Computed values

CsNiCl3-type CsCdBr3, (10-10)-oriented surface, d_slab = 19.8 Å by r²SCAN => theoretical band gap 3.66 eV [lab value: bulk CsCdBr3 (P63/mmc): optical gap 4.1 eV (experimental value quoted from earlier work)]
Pd2Se2TeS (space group P21) by GGA-PBE => theoretical band gap 0.71 eV
w-BN (space group P63mc), (10-10) surface, 6.6 Å film by GGA-PBEsol => theoretical band gap 4.45 eV [lab value: bulk BN (h-BN, P63/mmc): band gap 5.9 eV (approximate)]
SrCaH4 (space group Pmc21, no. 26), (010)-oriented surface, d_slab = 20.8 Å by HSE06+D3(BJ) => theoretical band gap 3.50 eV
WO3 (space group P4/nmm) by GGA-PBEsol => theoretical band gap 0.40 eV [lab value: WO3 (phase not stated): band gap 2.7 eV (indirect, approximate)]
Sr4As2O, (100) slab, thickness: approx. 7 Å, indexing: ordered cell, substitution: Ca for outermost Sr by HSE (remark: doubtful: the step to a band edge, which was taken from another method's bands, may not hold here) => theoretical band gap 0.00 eV
Cd2SeTe (space group R3m, no. 160), (11-20)-oriented surface, d_slab = 9.1 Å by GGA-PBEsol => theoretical band gap 1.26 eV
Al2PAs (space group P3m1, no. 156) by HSE06@PBE => theoretical band gap 2.40 eV
4H-SnS2 by r²SCAN+D3(BJ) => theoretical band gap 1.37 eV [lab value: band gap 2.22 eV (4-layer polytype, optical absorption)]
SnGeO4 (space group Cmmm), (010) surface, 9.8 Å film by GGA-PBE => theoretical band gap 0.97 eV
Y2AsPO8 (space group I-4m2) by GGA-PBE => theoretical band gap 4.36 eV
wurtzite SnC (space group P63mc), (11-20) surface, 3.5 Å film, hydrogen-capped by PBE0@PBE => theoretical band gap 5.37 eV
B1 LiCl, (001)-oriented surface, d_slab = 5.1 Å by LDA => theoretical band gap 5.82 eV [lab value: bulk LiCl (Fm-3m): band gap 9.4 eV]
NiAs2, (111) film, about 10 Å thick by r²SCAN => theoretical band gap 0.00 eV
zinc-blende SiGe (space group F-43m), (110) surface, 9.8 Å film, hydrogen-capped by HSE => theoretical band gap 1.73 eV [lab value: Si0.5Ge0.5 (alloy, amorphous): optical gap 1.45 eV (film, hydrogenated a-Si,Ge:H, about 50 at.% Ge, glow discharge, Tauc plot)]
VNiF (space group R3m), (11-20) surface, 3.9 Å film by GGA-PBE => theoretical band gap 0.00 eV
GaAlB2N4 (space group P3m1, no. 156), (11-20)-oriented surface, d_slab = 7.2 Å by GGA-PBE => theoretical band gap 2.08 eV
Cd10SeSTe8 (space group Pm, no. 6) by HSE06@PBE => theoretical band gap 1.07 eV
BaCdSbF (space group P4/nmm, no. 129), (100)-oriented surface, d_slab = 9.3 Å by GGA-PBEsol => theoretical band gap 0.81 eV
InGaAl2Sb4 (space group Cm), (010) surface, 8.8 Å film by r²SCAN => theoretical band gap 0.90 eV
In2AlGaP2As2 (space group Fmm2, no. 42) by PBE0@PBE => theoretical band gap 2.04 eV
As2Se3 (space group P21/c, no. 14), 2D sheet, layer count 1 by PBE+D3(BJ) => theoretical band gap 1.43 eV [lab value: bulk As2Se3 (P21/c): band gap 1.8 eV]
Na2Se (space group I4/mmm, no. 139) by B3LYP => theoretical band gap 3.38 eV
WMo2S3Se3 (space group Cm, no. 8) by HSEsol => theoretical band gap 1.21 eV
AlTaO4 (space group I41md), (110) surface, 6.9 Å film by HSE06@PBE => theoretical band gap 5.39 eV
Ta2NbP3 (space group Amm2, no. 38) by r²SCAN => theoretical band gap 0.00 eV
sellaite (MgF2), (001)-oriented surface, d_slab = 6.2 Å by HSE06@PBE => theoretical band gap 8.37 eV [lab value: bulk MgF2 (P42/mnm): band gap 12.4 eV (reflectance)]
WMoO6 (space group Pm, no. 6), 2D sheet, layer count 1 by GGA-PBE => theoretical band gap 1.02 eV
MgO (space group P4/mmm, no. 123) by HSE06@PBE => theoretical band gap 3.35 eV [lab value: MgO (Fm-3m): band gap 7.7 eV (approximate)]
In5Sb2As3 (space group C2, no. 5) by GGA-PBEsol => theoretical band gap 0.00 eV [lab value: InAs0.6Sb0.4 (random alloy without CuPt ordering, F-43m): band gap 0.12 eV (film, 13 K, photoluminescence)]
Ta3Nb4VC6N2 (space group Cm, no. 8) by r²SCAN => theoretical band gap 0.00 eV
Hf2ZrCN (space group R3m, no. 160), (11-20)-oriented surface, d_slab = 4.9 Å by GGA-PBEsol => theoretical band gap 0.00 eV